Simulation summary

Calculations on Cs₂H₄AsPO₈ in No. 6 with HSE06 hybrid DFT (remark: doubtful: it includes the strain energy of another functional's geometry) yield an energy of mixing from CsH2PO4 and CsH2AsO4 in the P21/m structure of 2.343 meV/atom. With rev-vdW-DF2, we obtain for a sheet of W2S3Se in P2/m (1 layer) (remark: doubtful) an electron affinity of 4.14 eV. Calculations on a (0 0 1) slab of scheelite-type zirconium silicate (8.0 Å thick film) with rigid-ion Morse (force field) yield a surface energy of 1.72 J/m2. Calculations on a neutral Si vacancy (site 2 of 2) in MgZnSi2N4 in Pc (32-atom cell) with r2SCAN+D3(BJ) yield a net spin moment of the cell of 4 μB and a largest spin moment on one atom of 0.579 μB. Calculations on Pt₆GaSn in No. 123 with GGA-PBE yield a lattice constant a of 4.003 Å and a lattice constant c of 7.996 Å. Calculations on a neutral selenium monovacancy (V_Se) (site 1 of 4) in NbW₃S₄Se₄ in No. 156 (36-atom supercell) with GFN1-xTB (tight binding) yield a density of states within about 0.4 eV of the Fermi level of 0.310 states/eV per atom. Calculations on a phosphorus-for-silicon substitution (P_Si) (site 2 of 2) in 4H-silicon carbide in No. 186 (on 1 of 16 sublattice sites) with GFN1-xTB (tight binding) yield a theoretical widest gap near the Fermi level of 2.314 eV and a theoretical gap between filled and empty levels of 0.000 eV. When undoped SiC (4H, P63mc) is measured, the band gap is 3.2 eV (indirect). With PBE+rVV10L, we obtain for a (11-20) slab of WC-type niobium nitride (8.8 Å thick film) (remark: doubtful: it includes the strain energy of another functional's geometry) a surface energy of 3.30 J/m2. With WC, we obtain for Nb substituting for Ti in Hf3TiN4 in Pm-3m (1 in 4) a density of states within about 0.4 eV of the Fermi level of 0.360 states/eV per atom. With HSE06 hybrid DFT, we obtain for an ultrathin sheet of 1T-hafnium disulfide in No. 164 (5L) an ionization potential of 6.79 eV. Calculations on a niobium-for-titanium substitution (Nb_Ti) in TiSiC₂ in No. 160 (on 1 of 7 sublattice sites) with PBE0 yield a theoretical gap between filled and empty levels of 0.000 eV, a net spin moment of the cell of 1 μB and a largest spin moment on one atom of 0.121 μB. Calculations on yttrium oxide in No. 60 with DFT-LDA (remark: doubtful: it includes the strain energy of another functional's geometry) yield a formation energy of -3.94 eV/atom. Experimentally, Y2O3 (Ia-3) has a formation enthalpy of -1907 kJ/mol, or -3.953 eV/atom (298 K). With r2SCAN meta-GGA, we obtain for a (1 0 0) slab of NbWMoSi₆ in No. 42 (6.8 Å thick film) (remark: doubtful: it includes the strain energy of another functional's geometry) a surface energy of 2.25 J/m2. Calculations on a (1 0 1) slab of CoNiSi₄ in No. 123 (9.3 Å thick film) with DFT-LDA yield a work function of 5.14 eV. With LDA (VWN), we obtain for ZrMoS₄ in No. 187 a density of states within about 0.4 eV of the Fermi level of 0.211 states/eV per atom. Calculations on a (1 0 0) slab of ε-dititanium nitride in No. 136 (12.4 Å thick film) with DFT-LDA yield a theoretical band gap of 0.00 eV. Calculations on a (11-20) slab of PtAu in No. 187 (7.0 Å thick film) with r2SCAN meta-GGA yield a surface energy of 1.46 J/m2. Calculations on a (0 1 0) slab of Ga₃AlAs₄ in No. 8 (4.1 Å thick film) with GGA-PBEsol yield an ionization potential of 5.61 eV. Calculations on zinc-blende indium phosphide in No. 216 with HSE06@PBE yield a theoretical smallest direct gap of 1.075 eV. Measurements on it find a band gap of 1.35 eV (cubic (-43m)). With DFT-LDA, we obtain for a neutral carbon interstitial defect (Cᵢ) in Ti₃MoAl₈ in No. 38 (36-atom supercell) a density of states within about 0.4 eV of the Fermi level of 0.563 states/eV per atom. With r2SCAN meta-GGA, we obtain for the (110) surface of Co in Fm-3m (8.7 Å film) a density of states within about 0.2 eV of the Fermi level of 0.884 states/eV per atom, a spin polarisation near the Fermi level of -69.30 % and a largest spin moment on one atom of 2.073 μB. Calculations on a fluorine-for-oxygen substitution (F_O) in a sheet of tin monoxide (x_F = 12.5%) with DFT-LDA yield a work function of 3.22 eV. With SevenNet-l3i5 (machine-learned potential), we obtain for Al₃InO₆ in No. 8 a shear modulus (Hill average) of 72.76 GPa, a Young's modulus (Hill average) of 189.5 GPa, a highest zone-centre vibration of the computed cell of 789.0 cm⁻¹, an energy of mixing from In2O3 and Al2O3 in the C2/m structure of 38.97 meV/atom, a Poisson's ratio (Hill average) of 0.302 and a longitudinal speed of sound in a polycrystal of 7.597 km/s. Calculations on magnesium metasilicate in No. 12 with HSE06@PBE yield a theoretical band gap of 6.32 eV. When MgSiO3 (enstatite, Pbca) is measured, the band gap is 8.8 eV (300 K, normal-incidence specular reflectance). Calculations on a (1 0 0) slab of MoRuN₂ in No. 58 (7.4 Å thick film) with DFT-LDA (remark: doubtful: it includes the strain energy of another functional's geometry) yield a surface energy of 1.60 J/m2. With PET-OMAD-S+D3(BJ) (machine-learned potential), we obtain for an ultrathin sheet of 6R-lead iodide (thickness 1 layer) a cleavage energy of 0.33 J/m2. With GGA-PBEsol, we obtain for a neutral indium monovacancy (V_In) in Al₃InP₄ in No. 215 (32-atom supercell) a mean outward shift of the defect site's first shell of neighbours of -0.184 Å and a largest shift of a host atom of 0.184 Å. Calculations on an ultrathin sheet of Bi₃Sb₂AsSe₃Te₆ with GGA-PBEsol yield a formation energy of -0.14 eV/atom. With GGA-PBE, we obtain for CdZnTe₂ in No. 156 a lattice constant a of 4.509 Å and a lattice constant c of 7.458 Å. Calculations on lithium niobate in No. 99 with SevenNet-0 (machine-learned potential) yield a volume of 13.1 Å³/atom. When LiNbO3 (R3c) is measured, the volume is 10.62 Å³/atom (300 K, diffraction). With HSE06@PBE, we obtain for a (10-10) slab of wurtzite zinc oxide (5.7 Å thick film) a theoretical band gap of 2.99 eV. As measured, bulk ZnO (P63mc) has a band gap of 3.4 eV (298 K). With GGA-PBEsol, we obtain for a neutral cesium monovacancy (V_Cs) in cesium hafnium chloride in No. 225 (36-atom supercell) a net spin moment of the cell of 0.994 μB and a largest spin moment on one atom of 0.020 μB.